Calculated properties

tetragonal ordered Mg₀.₂₅Cd₀.₇₅ in #139 by PET-OMat-S (machine-learned potential) → average volume per atom 22.2 Å^3/atom; vs observed: Mg0.25Cd0.75 (P63/mmc): volume 21.22 Å³/atom (diffraction)
tetragonal As1 Ga1 O2 S1 in #99 by HSE06+D3 → computed direct band gap 2.933 eV